Calculations on the (10-10) face of Ti<sub>6</sub>AuAs<sub>2</sub> in P-62m, no. 189 (12.1 Å film) with r2SCAN yield a workfunction of 4.05 eV. Calculations on the (10-11) surface of Li6UO6 in R-3m (5.2 Å film) with r2SCAN yield a surface energy σ of 0.53 J/m2. With PBEsol, we obtain for the (100) surface of Cr2B in I4/mcm (7.6 Å film) a surface energy σ of 4.70 J/m2. Calculations on ScZrNi2 in Fm-3m with OFR2 yield a DOS within ~0.2 eV of E<sub>F</sub> of 0.857 states/eV per atom and an average v<sub>F</sub> of 3.909 10⁵ m/s. With r2SCAN, we obtain for a neutral Nb vacancy defect in Nb<sub>2</sub>Mo<sub>3</sub> in R-3m, no. 166 (35-atom cell) a mean outward displacement of first-shell atoms from the defect site of -0.024 angstrom and a largest atomic shift in the host crystal of 0.115 angstrom. Calculations on Li<sub>9</sub>SbAs<sub>2</sub> in Immm, no. 71 with MACE-MPA-0 (machine-learned potential) yield a shear modulus (VRH average) of 28.47 GPa, an E<sub>Hill</sub> of 69.10 GPa, a highest phonon frequency at q = 0 for the cell used in the calculation of 421.8 cm-1, an enthalpy of mixing ΔH<sub>mix</sub> from the Fm-3m end members Li<sub>3</sub>Sb and Li<sub>3</sub>As of 8.864 meV per atom, an isotropic Poisson ratio (VRH) of 0.214 and a longitudinal sound velocity v<sub>l</sub> (polycrystalline) of 5.129 km s⁻¹. Calculations on the (11-20) face of BaCeN<sub>2</sub> in P6<sub>3</sub>/mmc, no. 194 (5.5 Å film) with r2SCAN yield an electron affinity of 1.23 eV. Calculations on a 2D sheet of In<sub>2</sub>Ga<sub>2</sub>SSe<sub>3</sub> in Pm, no. 6 (2 layers) with r2SCAN (remark: doubtful) yield an E<sub>vac</sub> − E<sub>VBM</sub> of 6.03 eV. Calculations on a neutral Li interstitial in ordered Sn<sub>0.8</sub>Ge<sub>0.2</sub>Te in C2/m, no. 12 (30-atom cell, from the pure elements) with HSE06 (remark: doubtful: it includes the strain energy of another functional's geometry) yield a ΔE<sub>f</sub> of -0.37 eV. Calculations on substitutional Ru on the Ge site in Cu<sub>2</sub>GeS<sub>3</sub> (copper germanium sulphide) in Cm, no. 8 (1 in 5) with HISS yield a DOS within ~0.4 eV of E<sub>F</sub> of 0.020 states/eV per atom. With PBEsol, we obtain for substitutional Pb on the In site in InAl<sub>5</sub>P<sub>2</sub>As<sub>4</sub> in Pm, no. 6 (1 in 4) a calculated largest energy gap near the Fermi level of 0.738 eV and a calculated energy gap between occupied and unoccupied states of 0.000 eV. With LDA, we obtain for MnBiS<sub>2</sub>Cl in Pnma, no. 62 (remark: not the ground state) a highest spin magnetic moment among all atomic sites of 4.420 Bohr magnetons. With r2SCAN, we obtain for a neutral Au vacancy defect (12-fold site) in NiAu<sub>3</sub> in P4/mmm, no. 123 (32-atom cell, Au-rich) a ΔE<sub>f</sub> of 0.63 eV. With r2SCAN, we obtain for the (11-20) face of TaNb<sub>2</sub>VN<sub>4</sub> in P-6m2, no. 187 (7.2 Å film) (remark: doubtful) a net magnetization of 0.04 Bohr magnetons per atom. With PBEsol, we obtain for Ti<sub>4</sub>N<sub>3</sub> in R-3m, no. 166 an E<sub>form</sub> of -1.74 eV/atom. Calculations on the (11-20) surface of Ba6NiCu in P-31c (7.6 Å film) with BLYP yield a workfunction of 0.56 eV. Calculations on a neutral I vacancy defect in Cd<sub>4</sub>AsSe<sub>2</sub>I in I-42m, no. 121 (32-atom cell, from the pure elements) with MS0 (remark: doubtful: it includes the strain energy of another functional's geometry) yield a ΔE<sub>f</sub> of 2.86 eV. Calculations on Cd<sub>2</sub>ZnSe<sub>3</sub> in Imm2, no. 44 with r2SCAN+D4 yield a calculated largest energy gap near the Fermi level of 1.224 eV and a calculated energy gap between occupied and unoccupied states of 1.224 eV. Measurements on Cd2ZnSe3 (alloy, P63mc) find a band gap of 1.99 eV (295 K, photoluminescence). With PBEsol, we obtain for substitutional Zn on the Cu site in Hf<sub>4</sub>CuP in P4/mcc, no. 124 (1 in 4) an energy of substitution of -0.12 eV. With r2SCAN, we obtain for substitutional Sb on the Mg site in wurtzite-derived Mg<sub>2</sub>PN<sub>3</sub> (25% Sb) a cell spin magnetic moment of 1 Bohr magnetons and a highest spin magnetic moment among all atomic sites of 0.182 Bohr magnetons. Calculations on substitutional Co on the Al site in β-silver aluminium oxide (1 in 8) with DD-PBE0 yield a calculated largest energy gap near the Fermi level of 3.050 eV, a calculated energy gap between occupied and unoccupied states of 3.050 eV, a cell spin magnetic moment of 4 Bohr magnetons and a highest spin magnetic moment among all atomic sites of 3.093 Bohr magnetons. Measurements on undoped AgAlO2 (orthorhombic β, Pna21) find a band gap of 2.95 eV. Calculations on the (001) surface of RbNaCdO2 in C2/c (4.8 Å film) with r2SCAN yield an electron affinity of 1.31 eV. With HSE06, we obtain for the (001) surface of BaCu2Se2 in Pnma (21.3 Å film) (remark: doubtful: it includes the strain energy of another functional's geometry) a surface energy σ of 0.65 J/m2. Calculations on Pt<sub>8</sub>Sb in I4/mmm, no. 139 with r2SCAN yield a calculated electronic band gap of 0.00 eV.